## MoV4As3 (I4/mcm)
PBE results
length of lattice vector a: 9.471 Å
unit-cell parameter c: 5.095 Å

## Nb3MoS5Se3 (Pm)
MACE-MPA-0 (machine-learned potential) results
remark: doubtful: it includes the strain energy of another functional's geometry
formation energy per atom: -0.9 eV/atom

## VZrS4, two-dimensional structure
PBE results
net magnetic moment μ: 0.2 μB/atom

## PbGe2SiTe5 (Cm)
PBE results
formation energy per atom: 0.0 eV/atom

## Ga2Al2Ni7 (P-6m2)
PBE results
cell volume per atom: 12 Å3/atom

## CoPt2Fe (Pmmm)
PBEsol results
formation energy per atom: -0.1 eV/atom

## ZnMgSbI (P3m1)
SevenNet-0 (machine-learned potential) results
remark: doubtful: it relaxed to a cell whose proportions differ from the given one's by over 8%
bulk modulus: 33 GPa

## Al2GaBN4 (I-42m)
PBE results
energy relative to the I-4 ordering: -23.79 meV per atom

## Zn2SiO4 (I-42d), +3.6% uniaxial strain along [001]
PBE results
calculated minimum direct energy gap: 2.805 eV
experimental value: unstrained Zn2SiO4 (willemite, R-3): band gap 5.4 eV

## SnRb4O4 (P-1), +1% [100] uniaxial strain
PBE results
strain energy: 0.132 meV per atom
uniaxial normal stress (compression negative): 0.218 GPa

## WNbTe4 (P-6m2)
rev-vdW-DF2 results
length of lattice vector a: 3.601 Å
unit-cell parameter c: 13.89 Å
mass per unit volume: 8.381 g/cm^3
average nearest-neighbour interatomic distance: 2.770 Å

## D019 AlMg3
r²SCAN results
cell volume per atom: 20 Å3/atom

## ReVS4 (P-3m1), under biaxial strain of +1.5% in the (0001) plane, other dimensions fixed
PBE+D3(BJ) results
average nearest-neighbour interatomic distance: 2.371 Å
minimum first-shell coordination distance d_min of Re: 2.389 Å
largest Re–ligand distance in the first coordination shell: 2.405 Å

## MgCdBr2I2 (Pmm2), [010], [001] shear strain component = +2.4%
HSE06@PBE results
calculated minimum direct energy gap: 3.351 eV

## In2Ag2Au (Aea2), at p = 2 GPa
PBEsol results
cell volume per atom: 20 Å3/atom

## MoHfSe4 (P2/m), in the HfVSe4 lattice
PBE results
net magnetic moment μ: 0.1 μB/atom

## TiSn2SiO8 (Cmm2)
r²SCAN results
calculated band gap: 2.4 eV

## Ga2Fe2Nd3 (Pnma)
PBE results
formation energy per atom: -0.2 eV/atom

## tetragonal ZrOS (P4/nmm), +2% biaxial strain in the (001) plane, other dimensions held
LDA results
lowest optical phonon frequency at Γ (imaginary shown as negative): 166.0 cm⁻¹

## beta-TiPt
PBE results
cell volume per atom: 16 Å3/atom
experimental value: volume 16.26 Å³/atom (diffraction)

## Hf2Sc3N3O4 (Immm)
PBEsol results
cell volume per atom: 13 Å3/atom

## In2SnTe4, two-dimensional structure
r²SCAN+SOC results
remark: doubtful: it includes the strain energy of another functional's geometry
formation energy per atom: -0.3 eV/atom

## V2SrC2 (P4mm), ferromagnetic
PW91 results
net magnetic moment μ: 0.1 μB/atom

## ZrLu3S4 (Pm-3m)
r²SCAN results
cell volume per atom: 19 Å3/atom